First-principles data

We ran r²SCAN on Ba₂PbSbO₆ [R3̄] and found that its minimum principal-axis plasma energy ħω_p,min is 2.83 eV, its middle principal plasma frequency normalised by the highest is 1, its α_sol (flat surface) is 73 %, its T_vis (daylight, 200 nm thick film) is 30 %, its Q_LSP (−ε′/ε″) at 555 nm is 0.00 and its R(555 nm) is 13 %. When GdB3O6 [C2/c] is calculated with r²SCAN, the V/N is 9.8 Å3/atom. Experiment gives it a volume of 9.81 Å³/atom (diffraction). When the (105) surface of Mg₄FeRh₅ [P4/mmm] is calculated with r²SCAN, the E_surf is 1.80 J m⁻². When the (010) surface of NiV2O6 [P21/c] is calculated with r2SCAN+U, the E_surf is 0.75 J m⁻². When the (12̄0) surface of ordered Cs₀.₅Li₀.₅GaSCl₂ [P1] is calculated with r²SCAN (remark: perhaps lowered by a distortion), the E_surf is 0.21 J m⁻². When Mn₅Ni [Amm2] is calculated with r²SCAN, the site magnetic moment (max.) is 3.63 Bohr magnetons, the saturation magnetisation μ_0M_s is 0.00 T and the absolute value of the spin polarization at E_F is 0.00 %. We ran r2SCAN+rVV10 on NaMg₂BiSe [P2₁/c] and found that its net magnetization is 0.00 μB/atom. We ran r²SCAN on the (013) surface of Sn₄GePI [Fdd2] (remark: may be polar) and found that its E_surf is 0.39 J m⁻².